S in P3121, +1.5% biaxial strain in the (0001) plane / r2SCAN+D4 / atomic volume: 26.0 Å³/atom; vs experimental value: unstrained S (Fddd): volume = 26.15 Å³/atom (293 K, diffraction)
thortveitite-type indium germanate, -1.2% uniaxial deformation along [001] / GGA-PBEsol / directional harmonic mean hole mass ⟨1/m_h*⟩⁻¹: 1.222 mₑ / E_strained − E_unstrained: 0.787 meV/atom / uniaxial stress (tension positive): -1.578 GPa
orthorhombic KO3Cl in Pnma, [001], [100] shear strain component = +2.25% / HSE06@PBE (remark: doubtful: the step to a band edge, which was taken from another method's bands, may not hold here) / theoretical minimum direct band gap: 7.422 eV; vs experimental value: unstrained KO3Cl (P21/m): band gap = 8.0 eV (reflection and photoemission yield spectra)
Mn3IrAl3Sn in P-6m2, -2.4% biaxial strain in the (0001) plane, other dimensions held / GGA-PBE / highest spin magnetic moment among all atomic sites: 1.803 Bohr magnetons / E_strained − E_unstrained: 20.72 meV/atom / average in-plane normal stress (+ tensile, − compressive): -10.45 GPa